Within GGA-PBEsol, RuIrCu2Al5 in #25 is found to have a V/N of 16 Å3/atom.

In experiments on unstrained ZnIn2Se4 (I-4), the volume is 26.60 Å³/atom (diffraction). defect chalcopyrite ZnIn2Se4 ((001)-plane biaxial strain: -2%) was studied in PET-OMAD-S (machine-learned potential), where its V/N equals 26 Å3/atom.

Experiment gives ScPt3 (Pm-3m) a volume of 15.45 Å³/atom (diffraction). Within GGA-PBE, L12 ScPt3 in #221 is found to have a V/N of 16 Å3/atom.

When ZnS (P63mc) is measured, the volume is 19.76 Å³/atom (10-layer polytype, diffraction). Within r²SCAN, 10H-ZnS in #186 (initial space group P63mc, form 1) is found to have a V/N of 20 Å3/atom.